DFT results

Task: estimate the DFT (r2SCAN) result for K3RhO3 in P-1.
Answer: largest atomic magnetic moment 0.98 μB, saturation magnetisation μ_0M_s 0.00 T and energy advantage of parallel spin alignment over the best alternative arrangement -4.8 meV per magnetic atom

Task: estimate the DFT (r2SCAN) result for Ni5Ga4 in R-3 (no spin).
Answer: theoretical density 8.99 g cm⁻³, E_coh 4.19 eV atom⁻¹ and density of states at the Fermi level 0.52 per eV per atom

Task: estimate the DFT (r2SCAN) result for KTlU₂O₆ in Fm3̄m, #225.
Answer: largest atomic magnetic moment 0.92 μB, saturation magnetisation μ_0M_s 0.00 T and energy advantage of parallel spin alignment over the best alternative arrangement -15 meV per magnetic atom

Task: estimate the DFT (r2SCAN) result for beta-pentalithium aluminate.
Answer: magnetic moment 0.00 Bohr magnetons per atom

Q: What does r2SCAN+rVV10 give for LiTlPo in P6₃mc, #186?
A: The E_form is -0.56 eV atom⁻¹.

Q: What does DFT (r2SCAN) give for Ta₃Co₂Ni₄Ga₃ in I4/mmm, #139 (without spin polarization)?
A: The E_form is -0.30 eV atom⁻¹.

Task: estimate the r2SCAN+D3 result for SiH₅F₃ in P1, #1.
Answer: theoretical density 1.43 g cm⁻³

Task: estimate the DFT (PBE) result for ilmenite-type CoMnO₃.
Answer: theoretical density 5.62 g cm⁻³, decomposition energy ΔE_d (compound minus competing phases) 8 meV atom⁻¹, E_coh 5.02 eV atom⁻¹ and density of states at the Fermi level 0.66 per eV per atom

Task: estimate the DFT (PBE) result for LaNiC₂ (lanthanum nickel dicarbide) in Amm2, #38.
Answer: E_form -0.25 eV atom⁻¹

Measurements on Cs3Fe2Cl9 (P63/mmc) find a volume of 28.79 Å³/atom (diffraction).
Task: estimate the r2SCAN+U+rVV10 result for Cs3Fe2Cl9 in P-3m1.
Answer: volume 27.5 Å3/atom

Task: estimate the DFT (r2SCAN) result for Mn₈FeGe in I4₁/amd, #141.
Answer: theoretical density 6.76 g cm⁻³, E_coh 3.48 eV atom⁻¹ and density of states at the Fermi level 0.51 per eV per atom

Task: estimate the r2SCAN+rVV10 result for Ta2CS2 in P3m1.
Answer: magnetic moment 0.00 Bohr magnetons per atom